calcite-type iron(III) borate by r²SCAN+U → fraction of the positive contribution to thermal expansion canceled by modes with negative Grüneisen parameters at 300 K (r2SCAN+U) 0.00 %, average linear thermal expansivity at T = 300 K from a full QHA calculation with r2SCAN+U 6.5 ppm/K, highest linear CTE in any direction (r2SCAN+U, 300 K) 12.5 ppm/K, lowest principal coefficient of thermal expansion at 300 K from r2SCAN+U 3.2 ppm/K, lowest axial thermal expansion coefficient α$_{min}$ at 300 K calculated with r²SCAN+U 3.2 ppm/K; vs expt.: linear thermal expansion coefficient = 8 10⁻⁶/K (powder, 295 to 903 K, high-temperature X-ray diffraction)
braunite (Mn$_{7}$SiO$_{12}$) by r²SCAN+U → fraction of the positive contribution to thermal expansion canceled by modes with negative Grüneisen parameters at 300 K (r2SCAN+U) 0.00 %, average linear thermal expansivity at T = 300 K from a full QHA calculation with r2SCAN+U 8.0 ppm/K, r2SCAN+U thermoelastic relaxation strength Δ at 300 K 9.78 parts per thousand
La2NiO4 (space group P42/ncm) by r²SCAN+U → fraction of the positive contribution to thermal expansion canceled by modes with negative Grüneisen parameters at 300 K (r2SCAN+U) 0.00 %, average linear thermal expansivity at T = 300 K from a full QHA calculation with r2SCAN+U 9.6 ppm/K; vs expt.: La2NiO4 (Ruddlesden-Popper): linear thermal expansion coefficient = 13 10⁻⁶/K (oxygen-excess (4+delta))
Nd$_{2}$NiMnO$_{6}$ double perovskite by r²SCAN+U → fraction of the positive contribution to thermal expansion canceled by modes with negative Grüneisen parameters at 300 K (r2SCAN+U) 0.00 %, average linear thermal expansivity at T = 300 K from a full QHA calculation with r2SCAN+U 7.0 ppm/K, r2SCAN+U thermoelastic relaxation strength Δ at 300 K 7.46 parts per thousand